DFT-PBEsol run on ZnSe (remark: without LO-TO splitting) finished: highest-frequency Γ mode without LO–TO splitting = 210 1/cm; vs observed: highest zone-centre phonon = 205 cm⁻¹ (zinc blende, powder, 300 K, Raman scattering)
PET-MAD-S 1.6 (machine-learned potential) run on tetragonal Bi₂Al₃AgTe₂ (space group No. 115) (remark: without LO-TO splitting) finished: highest-frequency Γ mode without LO–TO splitting = 330 1/cm
GFN1-xTB (tight binding) run on wurtzite InAs (space group P63mc), +1% uniaxial strain along [11-20] (remark: without LO-TO splitting) finished: highest-frequency Γ mode without LO–TO splitting = 231 1/cm; vs observed: InAs (P63mc): highest zone-centre phonon = 217.2 cm⁻¹ (nanostructure, 78 K, Raman scattering)
PET-OMat-S (machine-learned potential) run on monoclinic Ti₂TaCN₂ (space group No. 8) (remark: without LO-TO splitting) finished: highest-frequency Γ mode without LO–TO splitting = 632 1/cm